Calculated properties

## Nb (space group Im-3m)
PBEsol results
bulk modulus: 187 GPa
observed: bulk modulus 170.3 GPa (bcc, polycrystal, 298 K)

## PbSO3 (space group P21/m)
PBEsol results
remark: without LO-TO splitting
highest zone-center phonon: 914 cm-1
observed: highest zone-centre phonon 935 cm⁻¹ (Raman)

## rhombohedral CuCNSe (space group R3m, no. 160), cell parameters taken from CuCNS
PBEsol results
lowest optical phonon at the zone centre (negative if imaginary): 87.55 cm⁻¹
mean electronic relative permittivity: 5.561
long-wavelength refractive index (mean over directions): 2.358
birefringence (extraordinary less ordinary index): 0.522

## Pt2CoNi2Al5 (space group C2/m), -0.8% uniaxial strain along [010]
PBEsol results
longest distance from Al to its first shell of neighbours: 3.138 Å
mean transverse strain: 0.314 %

## tetragonal CrCuTe2 (space group P4/mmm, no. 123)
PBEsol results
volume: 20.9 Å³/atom

## trigonal HfZrNbN3 (space group P-3m1, no. 164)
PBE results
volume: 11.5 Å³/atom

## Ni2In3 (space group P-3m1), +0.5% biaxial strain in the (11-20) plane
PBEsol results
lattice constant a: 4.355 Å
lattice constant c: 5.304 Å
density: 8.846 g/cm³
mean distance to the nearest neighbour: 2.619 Å
shortest distance from In to its first shell of neighbours: 2.615 Å
longest distance from In to its first shell of neighbours: 3.147 Å
observed: unstrained Ni2In3 (δ', D5_13, P-3m1): a = 4.39, c = 5.3 Å

## cubic SrTiO3 (space group Pm-3m), +1.6% uniaxial strain along [111], other dimensions held
PBE+U results
remark: without LO-TO splitting
highest zone-center phonon: 521 cm-1
observed: unstrained SrTiO3 (cubic perovskite, Pm-3m): highest zone-centre phonon 546.1 cm⁻¹ (single crystal, 300 K, FTIR reflectivity)

## trigonal GeSi7C7Sn (space group P3m1, no. 156)
GFN1-xTB (tight binding) results
shear modulus (Hill average): 93.41 GPa
Young's modulus (Hill average): 237.4 GPa
elastic constant C11: 316.1 GPa
elastic constant C12: 92.19 GPa
elastic constant C13: 91.90 GPa
elastic constant C33: 372.7 GPa

## trigonal ordered WSe1.5Te0.5 (space group P3m1, no. 156), -2% uniaxial strain parallel to [11-20]
rev-vdW-DF2 results
volume: 21.5 Å³/atom

## triclinic Li4Cu3FeF12 (space group P-1, no. 2)
PBE+U results
volume: 10.9 Å³/atom

## rhombohedral ordered IrGe0.125Si0.875 (space group R3, no. 146)
SevenNet-l3i5 (machine-learned potential) results
formation energy: -0.55 eV/atom

## monoclinic WMo6CrN8 (space group Pm, no. 6)
PET-OMat-S (machine-learned potential) results
formation energy: -0.45 eV/atom

## rhombohedral ordered Ti0.5Zr0.5Se2 (space group R-3m, no. 166), at a pressure of 10 GPa
TPSS results
density of states within about 0.4 eV of the Fermi level: 0.495 states/eV per atom

## w-BN, +3% (0001) biaxial strain
PBE results
remark: without LO-TO splitting
highest zone-center phonon: 1078 cm-1
observed: unstrained BN (hexagonal, AA' stacking, P63/mmc): highest zone-centre phonon 1367 cm⁻¹ (infrared spectroscopy)

## trigonal Ag8Cu7Al (space group P3m1, no. 156), +1.5% axial strain along [11-20] at fixed cross-section
PBE results
remark: doubtful
density of states within about 0.4 eV of the Fermi level: 0.293 states/eV per atom

## monoclinic W2MoGeSi5 (space group Cm, no. 8)
r²SCAN results
density of states within about 0.2 eV of the Fermi level: 0.074 states/eV per atom

## hexagonal HgF (space group P6_3mc, no. 186)
r2SCAN+D3(BJ) results
density of states within about 0.2 eV of the Fermi level: 0.265 states/eV per atom
mean Fermi velocity: 7.437 10⁵ m/s
energy relative to the I4/mmm structure: 349.5 meV/atom

## wurtzite AlP (space group P6_3mc, no. 186)
PBEsol results
lowest optical phonon at the zone centre (negative if imaginary): 97.84 cm⁻¹
mean electronic relative permittivity: 8.409
long-wavelength refractive index (mean over directions): 2.900
birefringence (extraordinary less ordinary index): 0.064
observed: AlP (sphalerite, F-43m): electronic permittivity 7.5 (derived from refractive index measurements); AlP (zincblende, F-43m): refractive index 3 (298 K)

## tetragonal LiZnPO4 (space group I-4, no. 82)
PBEsol results
lattice constant a: 4.726 Å
lattice constant c: 7.420 Å
density: 3.353 g/cm³
mean distance to the nearest neighbour: 1.673 Å
shortest distance from Li to its first shell of neighbours: 1.987 Å
longest distance from Li to its first shell of neighbours: 1.987 Å

## Co2AgCu3 (space group Pm)
MACE-MPA-0 (machine-learned potential) results
shear modulus (Hill average): 49.49 GPa
Young's modulus (Hill average): 132.3 GPa
Poisson's ratio (Hill average): 0.336
longitudinal speed of sound in a polycrystal: 4.701 km/s
transverse speed of sound in a polycrystal: 2.334 km/s
elastic Debye temperature: 334.4 K

## tetragonal CaPbTe2 (space group P4/mmm, no. 123), under biaxial strain of +2.4% in the (001) plane, other dimensions fixed
PBE results
remark: without LO-TO splitting
highest zone-center phonon: 142 cm-1

## cubic perovskite NaTaO3, +4.5% shear, axes [110] and [001]
LDA results
electron effective mass: 0.41 m_e

## orthorhombic HfWO5 (space group Pmm2, no. 25), at a pressure of 8 GPa
PBEsol results
volume: 13.4 Å³/atom